{"formula": "Ag3CuSc2", "sg": "P4mm", "xc": "r2SCAN", "volume-specific absorption cross-section σ_abs/V of a small sphere in H₂O (400–700 nm) [μm²/μm³]": 19, "volume-specific absorption cross-section σ_abs/V of a small sphere in H₂O (700–1350 nm) [μm²/μm³]": 7.1}
{"formula": "iridium(III) iodide (IrI3)", "sg": "R-3", "xc": "HSE06", "computed bandgap energy [eV]": 2.3, "experiment": "IrI3 (C2/m): band gap 1.49 eV (powder, 295 K, diffuse reflectance)"}
{"formula": "NaPb2PuCl8", "sg": "P2/m", "xc": "r²SCAN+rVV10", "Pu magnetic moment [μ_B]": 4.71}
{"formula": "Sm3CuGeS7", "sg": "P63", "xc": "r2SCAN", "average QTAIM charge of Sm [e]": 1.97, "average QTAIM charge of Cu [e]": 0.39, "average QTAIM charge of Ge [e]": 1.44, "average QTAIM charge of S [e]": -1.10}
{"formula": "AsGeSbSr2", "sg": "P21/m", "xc": "r²SCAN+rVV10", "R(450 nm) [%]": 37, "R(550 nm) [%]": 35, "R(633 nm) [%]": 35, "R(650 nm) [%]": 34}
{"formula": "Rb3KZn2F9", "sg": "P-3m1", "xc": "r2SCAN", "(ρλ)_max (worst transport axis) [×10⁻¹⁶ Ω m²]": 189, "spin polarization of the current [%]": -100}
{"formula": "IrPdRh6", "sg": "P4/mmm", "xc": "r2SCAN", "CIE L*": 92, "CIELAB a*": 0.00, "CIE b*": 3, "C*ab": 3}
{"formula": "La2Sb3Y", "sg": "Immm", "xc": "r²SCAN+rVV10", "(ρλ)_max (worst transport axis) [×10⁻¹⁶ Ω m²]": 139}